DFT-PBEsol run on BiNaS2 (I4_1/amd, #141), (001) biaxial strain, ε = +2% finished: theoretical minimum direct band gap = 0.952 eV [measured: BiNaS2 (alloy, Fm-3m): band gap = 1.4 eV (nanostructure, optical absorption)]
DFT-PBEsol run on SnTi2Ba3O9 (P4/mmm, #123) finished: theoretical minimum direct band gap = 1.878 eV
HSE06@PBE run on SnGeO4 (Cmmm), +0.75% shear strain between [100] and [001] finished: theoretical minimum direct band gap = 2.775 eV
r2SCAN+rVV10 run on Mg2CdZnO4 (P4mm) finished: theoretical minimum direct band gap = 2.744 eV
DFT-PBEsol run on ScAl2GaO6 (R3) finished: theoretical minimum direct band gap = 4.444 eV
HSE06@PBE run on Sn2LaNaO6 (I-42m, #121), (110) biaxial strain, ε = +2% finished: theoretical minimum direct band gap = 3.280 eV
GLLB-SC run on SbNbC2, 2D sheet, uniaxial ΔL/L0 = +1.2% along the in-plane direction orthogonal to a shortest lattice vector finished: theoretical minimum direct band gap = 2.284 eV
HSE06+D3(BJ) run on LiAgCSe3 (Cc), at 6 GPa finished: theoretical minimum direct band gap = 1.990 eV
DFT-PBE run on Zn2Mg3O5 (R-3m, #166) finished: theoretical minimum direct band gap = 2.259 eV
HSE06@PBE run on Ge2SnSiO8 (Pm, #6), (001) biaxial strain, ε = +1% finished: theoretical minimum direct band gap = 3.450 eV
DFT (LDA) run on cubic perovskite BiAlO3 finished: theoretical minimum direct band gap = 1.918 eV
PBE0 run on SnSiGe2 (P-4m2) finished: theoretical minimum direct band gap = 1.098 eV
DFT-PBE run on Sc4InN5 (R-3m) finished: theoretical minimum direct band gap = 1.405 eV
DFT-HSE06 run on Zn5SSe3Te (Imm2, #44) finished: theoretical minimum direct band gap = 2.107 eV
DFT-HSE06 run on Zr2PbBaO6 (P4/mmm, #123) finished: theoretical minimum direct band gap = 4.760 eV
PBE+D3 run on S (P3_121, #152) finished: theoretical minimum direct band gap = 2.118 eV
DFT-r2SCAN run on SrAl2ZrO6 (P4/mmm), at 6 GPa finished: theoretical minimum direct band gap = 2.781 eV
DFT-PBEsol run on CdHgTe2 (P-4m2), at 1 GPa (remark: doubtful: the gap is so narrow that the bands may be crossed or inverted) finished: theoretical minimum direct band gap = 0.059 eV
DFT-PBE run on GaAlO3 (R-3) finished: theoretical minimum direct band gap = 4.310 eV [measured: GaAlO3 (alloy, R-3c): band gap = 6.45 eV (film, XPS energy-loss onset)]
r2SCAN+rVV10 run on cubic LaAlO3 (Pm-3m, #221) finished: theoretical minimum direct band gap = 4.113 eV [measured: LaAlO3 (perovskite, R-3c): band gap = 5.6 eV]
GW (G₀W₀@PBE) run on B4 ZnO finished: theoretical minimum direct band gap = 1.739 eV [measured: band gap = 3.44 eV (0 K)]
r2SCAN0 run on GeO2 (P4_2/mnm, #136), with the lattice vectors of TiO2 finished: theoretical minimum direct band gap = 3.568 eV [measured: unstrained GeO2 (rutile, P42/mnm): band gap = 4.68 eV (10 K, optical absorption)]
HSE06@PBE run on Cd3Mg3SeTe5 (P3m1, #156), [11-20], [1-100] shear strain component = +3% finished: theoretical minimum direct band gap = 1.774 eV
HSE06@PBE run on WO3 (Pm-3m, #221) finished: theoretical minimum direct band gap = 3.226 eV [measured: WO3 (P21/c): smallest direct gap = 3.5 eV (direct optical gap, photoelectrochemical)]